First-principles data

[r2SCAN+U] CaFeO₃ (Pnma, orthorhombic): V/N = 10.7 Å3/atom
[DFT (r2SCAN)] ordered Ba₀.₅Sr₀.₅O (P4/mmm, tetragonal): V/N = 19.4 Å3/atom
[DFT (r2SCAN)] Ca₂AgSi (C2/m, monoclinic): V/N = 25.6 Å3/atom
[DFT (r2SCAN)] SrSiF₆ (R3̄m, rhombohedral): V/N = 11.6 Å3/atom
[r2SCAN+rVV10] Li₃TaS₄ (I4̄2m, tetragonal): V/N = 20.9 Å3/atom
[DFT (r2SCAN)] Sr₃GeO₅ (P6₃mc, hexagonal): V/N = 16.6 Å3/atom
[DFT (LDA)] pyrochlore La₂Sn₂O₇: V/N = 13.6 Å3/atom
[r2SCAN+rVV10] Ta₂HgC (P6₃/mmc, hexagonal): V/N = 15.2 Å3/atom
[r2SCAN+rVV10] CdBrCl (I4/m, tetragonal): V/N = 29.8 Å3/atom
[r2SCAN+rVV10] TlHF₂ (I4/mcm, tetragonal): V/N = 14.8 Å3/atom
[DFT (r2SCAN)] La₂CuGaSi (Imm2, orthorhombic): V/N = 22.6 Å3/atom
[vdW-DF-cx] Cs₂GeCl₆ (Fm3̄m, cubic): V/N = 29.4 Å3/atom; vs expt.: volume 29.56 Å³/atom (diffraction)
[optB86b-vdW] PbZnF6 (R-3): V/N = 13.8 Å3/atom; vs expt.: volume 13.86 Å³/atom (diffraction)
[DFT (r2SCAN)] BaTaO₃ (Pm3̄m, cubic): V/N = 13.7 Å3/atom
[DFT (r2SCAN)] Ba₄Pd₁₁Cd₂ (R3̄m, rhombohedral): V/N = 21.7 Å3/atom
[DFT (r2SCAN)] TbThAl₄ (P6/mmm, hexagonal): V/N = 22.2 Å3/atom